Compound	Space group	Case	Method	Remark	Result	experimental value
willemite-II silicon nitride	-	biaxially strained by +3% in the (001) plane	GGA-PBE	without LO-TO splitting	highest optical phonon frequency at Γ 874 cm⁻¹	unstrained Si3N4 (beta, P63/m): highest zone-centre phonon 1045 cm⁻¹ (ceramic, 300 K, micro-Raman)
alpha-cristobalite SiO2	P41212	-	TPSS	doubtful: it includes the strain energy of another functional's geometry	formation energy per atom -2.89 eV per atom	formation enthalpy -909 kJ/mol (α-cristobalite, 298 K)
ordered WS1.25Se0.75	No. 156	-	GFN1-xTB (tight binding)	-	atomic volume 17.6 Å³/atom	-
Al3As2Sb	No. 119	uniaxial strain ∥ [001]: -0.75%	MACE-MPA-0 (machine-learned potential)	-	strain-induced change in total energy 0.229 meV per atom; uniaxial tensile stress (negative in compression) -0.381 GPa	-
ordered Ga0.5In0.5As	No. 156	-	DFT-LDA	-	lowest zone-centre optic mode frequency (negative when imaginary) 35.25 cm⁻¹	-
TiRh	P4/nmm	-	rSCAN	-	mean density of states in a window of roughly ±0.2 eV centred on E_F 1.108 states/eV per atom; mean magnitude of the group velocity on the Fermi surface 3.078 10⁵ m/s	-
BaMgC2O6	No. 166	-	GGA-PBEsol	-	calculated band gap 3.99 eV	-
Pb2ZrSnO6	No. 160	biaxially strained by +1.6% in the (0001) plane	DFT-LDA	-	atomic volume 14.1 Å³/atom	-
ZnNi2O4	No. 74	-2.25% axial strain along [100] at fixed cross-section	MACE-MPA-0 (machine-learned potential)	doubtful	strain-induced change in total energy 3.988 meV per atom; uniaxial tensile stress (negative in compression) -5.698 GPa	-
FeHf2NbO8	No. 35	-	GGA-PBE	doubtful	hole conductivity effective mass (directional harmonic mean) 1.743 m_0	-
ordered Ta1.5Nb1.5Al2	No. 38	-	r2SCAN meta-GGA	-	density 9.113 g/cm^3; mean NN distance 2.594 Å; a-axis lattice constant 3.487 Å; lattice parameter b 9.864 Å; length of lattice vector c 9.849 Å; mean bond length between the Al site and its 9 nearest neighbours 2.691 Å	-
MoSi7C8	No. 160	uniaxial strain ∥ [0001]: +0.5%	r2SCAN meta-GGA	-	average Poisson strain -0.054 %	-
PbSi3CGe3	No. 160	3 GPa	r2SCAN meta-GGA	-	dilatation ΔV/V -3.252 %	-
Ba2TiSnO6	No. 25	-	rigid-ion Morse (force field)	doubtful	atomic volume 13.4 Å³/atom	-
Cs4TlVP4	I222	-	SevenNet-0 (machine-learned potential)	-	Hill-averaged shear modulus G_H 4.89 GPa; polycrystalline Young's modulus (Hill) 13.03 GPa	-
ordered Hf0.5Zr0.5O2	No. 50	biaxially strained by +1% in the (100) plane	PET-OMAD-S (machine-learned potential)	-	strain-induced change in total energy 2.697 meV per atom; average in-plane normal stress (+ tensile, − compressive) 3.842 GPa	-
CrMoN2	No. 166	-	DFT-LDA	not the ground state	mean density of states in a window of roughly ±0.2 eV centred on E_F 0.711 states/eV per atom; mean magnitude of the group velocity on the Fermi surface 3.442 10⁵ m/s; electron spin polarization in an energy window around E_F 38.83 %; max. atomic spin moment m_s 2.299 μB	-
SiSn	Pm-3m	-	DFT-LDA	doubtful: it includes the strain energy of another functional's geometry	relative total energy (R-3m phase taken as zero) 202.1 meV per atom	-
silicon (Si)	No. 221	-	PET-OMAD-S (machine-learned potential)	-	maximum phonon frequency at Γ (simulation cell) 277.1 cm⁻¹	-
BiNbTe4	No. 11	1 GPa	PBE+D3(BJ)	-	atomic volume 27.6 Å³/atom	-
lead(II) bromide (PbBr2)	No. 64	-	rev-vdW-DF2	doubtful: a label or description may not fit the structure that was computed	a-axis lattice constant 4.462 Å; lattice parameter b 7.544 Å; length of lattice vector c 12.98 Å; density 5.577 g/cm^3; mean NN distance 3.051 Å; shortest Pb nearest-neighbour distance 3.051 Å	PbBr2 (orthorhombic, Pnma): density 6.69 g/cm³ (298 K)
InB2N3	P3m1	-	PET-OMat-S (machine-learned potential)	-	lowest zone-centre optic mode frequency (negative when imaginary) 65.80 cm⁻¹	-
HfWO5	No. 107	3 GPa	GGA-PBE	-	electron effective mass 0.45 m_0	-
Sr2MnCoO6	No. 123	biaxially strained by -1% in the (110) plane	GGA-PBE	-	calculated band gap 0.00 eV	-